crystal & symmetry & case & theory & remark & result & experiment \\
\hline
rutile SnO2 & P4_2/mnm & - & PET-OMAD-S (machine-learned potential) & - & shear modulus (Hill average) 61.73 GPa; Young's modulus (Hill average) 166.4 GPa; elastic constant C11 194.2 GPa; elastic constant C12 178.4 GPa; elastic constant C13 136.5 GPa; elastic constant C33 387.4 GPa & shear modulus 101.8 GPa (rutile), Young's modulus 263 GPa (298 K), C11 261.7 GPa (cassiterite (rutile structure), 298 K), C12 177.2 GPa (cassiterite (rutile structure), 298 K), C13 156 GPa (single crystal, ultrasonic pulse superposition), C33 449 GPa (single crystal, ultrasonic pulse superposition) \\
NbP & Cmcm & - & PET-OMat-S (machine-learned potential) & - & formation energy -0.75 eV/atom & - \\
rock salt SrSe & - & +1.5% biaxial strain parallel to (001) & optB88-vdW & - & volume 31.7 Å³/atom & unstrained SrSe (Fm-3m): volume 30.23 Å³/atom (diffraction) \\
ordered TaAs0.5P0.5 & Pc & - & DFT-PBEsol & - & density 11.94 g/cm³; mean distance to the nearest neighbour 2.538 Å; lattice constant a 4.773 Å; lattice constant b 4.773 Å; lattice constant c 6.190 Å; β of the conventional cell 112.7 ° & - \\
elpasolite Cs2AgBiCl6 & - & - & PET-OMat-S+D3(BJ) (machine-learned potential) & - & formation energy -1.61 eV/atom & - \\
CdTe & - & +3% biaxial strain parallel to (001) & DFT-PBEsol & doubtful & lattice thermal conductivity along the c axis at 300 K 5.689 W/(m K) & unstrained CdTe (zincblende, F-43m): thermal conductivity 0.06 W/(cm K) \\
NbTiMo & I4mm & - & DFT-PBE & - & density of states within about 0.2 eV of the Fermi level 1.464 states/eV per atom; mean Fermi velocity 3.102 10⁵ m/s & - \\
ordered Na0.75Li0.25Cl & Pm-3m & - & PBE+D3(BJ) & doubtful: the cell and its end members may not have kept one structure & energy of mixing from NaCl and LiCl in the Fm-3m structure 30.56 meV/atom & - \\
HfNb2CN2 & P-3m1 & - & PET-OMat-S (machine-learned potential) & - & shear modulus (Hill average) 125.0 GPa; Young's modulus (Hill average) 318.0 GPa; elastic constant C11 391.3 GPa; elastic constant C12 129.4 GPa; elastic constant C13 174.3 GPa; elastic constant C33 356.9 GPa & - \\
AlBNP & P3m1 & - & DFT-PBEsol & - & hole mass (harmonic mean over directions) 0.392 m_e; shear modulus (Hill average) 114.7 GPa; Young's modulus (Hill average) 281.4 GPa; elastic constant C11 369.5 GPa; elastic constant C12 85.34 GPa & - \\
HfNiGe & F-43m & -2.4% biaxial strain parallel to (001) & PET-OMat-S (machine-learned potential) & - & mean lattice thermal conductivity at 300 K 18.74 W/(m K); lattice thermal conductivity across the c axis at 300 K 19.67 W/(m K); lattice thermal conductivity along the c axis at 300 K 16.88 W/(m K); mean lattice thermal conductivity at 300 K with a single isotope of each element 19.54 W/(m K) & - \\
β-BaCu2S2 & - & +1% biaxial strain parallel to (001) & PET-OMat-S+D3(BJ) (machine-learned potential) & - & volume 18.7 Å³/atom & unstrained BaCu2S2 (Pnma): volume 19.51 Å³/atom (diffraction) \\
AgMo & P4/nmm & - & MS2 & - & density of states within about 0.2 eV of the Fermi level 0.726 states/eV per atom & - \\
AgTlI2 & I4/mcm & - & DFT (LDA) & doubtful: it includes the strain energy of another functional's geometry & formation energy -0.58 eV/atom & - \\
Heusler TiRu2Al & Fm-3m & - & DFT (LDA) & - & formation energy -0.75 eV/atom & - \\
TlCl & Fm-3m & - & DFT-PBEsol & - & hole mass (harmonic mean over directions) 0.397 m_e & TlCl (phase not stated): hole mass 0.58 m_e (longitudinal, polaron mass, 100 ellipsoid, at 5 K or lower, cyclotron resonance) \\
Na2CuO2 & I4/mmm & - & SevenNet-l3i5 (machine-learned potential) & - & elastic constant C44 16.04 GPa; Poisson's ratio (Hill average) 0.276; longitudinal speed of sound in a polycrystal 4.745 km/s; transverse speed of sound in a polycrystal 2.639 km/s; elastic Debye temperature 359.2 K & - \\
antifluorite Rb2Se & Fm-3m & - & DFT-PBEsol & - & Poisson's ratio (Hill average) 0.303; longitudinal speed of sound in a polycrystal 2.748 km/s; transverse speed of sound in a polycrystal 1.459 km/s; elastic Debye temperature 140.0 K & - \\
cubic perovskite CsHgF3 & Pm-3m & at p = 10 GPa & DFT (r2SCAN) & - & volume 17.2 Å³/atom & CsHgF3 (Pm-3m) at ambient pressure: volume 19.09 Å³/atom (diffraction) \\
delafossite YCuO2 & R-3m & - & DFT-PBEsol & - & volume 15.1 Å³/atom & - \\
wurtzite CdSe & - & - & r2SCAN+rVV10 & - & hole mass (harmonic mean over directions) 0.262 m_e & hole mass 0.6 m_e \\
antifluorite K2S & - & +3% axial strain in the [111] direction & GW (G₀W₀@LDA) & - & calculated smallest direct gap 4.235 eV & - \\
CrB-type YSi & - & - & DFT-PBEsol & - & density of states within about 0.2 eV of the Fermi level 0.533 states/eV per atom; Drude plasma energy (mean over directions) 3.723 eV; resistivity times mean free path, ρλ (mean over directions) 17.07 10⁻¹⁶ Ω m² & - \\
wurtzite ZnO & P63mc & -1.5% biaxial strain in the (0001) plane & GLLB-SC & - & hole mass (harmonic mean over directions) 0.650 m_e & unstrained ZnO (P63mc): hole mass 0.59 m_e (overall value) \\
hcp Ti & - & -3.6% biaxial strain parallel to (0001) & GFN1-xTB (tight binding) & - & volume 17.6 Å³/atom & unstrained Ti (P63/mmc): volume 17.66 Å³/atom (diffraction) \\
Na2HgO2 & I4/mmm & - & DFT (LDA) & - & calculated smallest direct gap 1.629 eV & - \\
δ-Pd2Al3 & - & - & DFT (r2SCAN) & - & calculated band gap 0.00 eV & - \\
ScPt2Sn & Fm-3m & - & PET-OMat-S (machine-learned potential) & without LO-TO splitting & highest zone-center phonon 192 cm-1 & - \\
Hf3GeO8 & Immm & - & DFT (r2SCAN) & doubtful: it includes the strain energy of another functional's geometry & formation energy -3.33 eV/atom & - \\
L12 NbIr3 & - & - & DFT-PBEsol & - & formation energy -0.63 eV/atom & - \\
InP & - & - & DFT-PBEsol & - & bulk modulus 66 GPa & bulk modulus 71 GPa (cubic) \\
3C-SiC & F-43m & +3% biaxial strain in the (110) plane & RPBE & - & electron effective mass 0.30 m_e & unstrained SiC (3C, F-43m): electron mass 0.32 m_e (conductivity) \\